First-principles data

We ran r2SCAN on Cs2Mn3Te4 (space group Ibam, orthorhombic) and found that its largest atomic moment is 4.35 μB, its magnetisation is 0.00 T and its lead of parallel spins over the best other order is -189 meV per magnetic atom. We ran r2SCAN on Ba2Fe2O5 (space group P4/mmm) and found that its largest atomic moment is 3.55 μB, its magnetisation is 0.00 T and its lead of parallel spins over the best other order is -343.6 meV per magnetic atom. As measured, BaFeO2.5 (monoclinic vacancy-ordered perovskite, P21/c) has an ordered moment of 3.8 μB (for Fe, 300 K, neutron powder diffraction).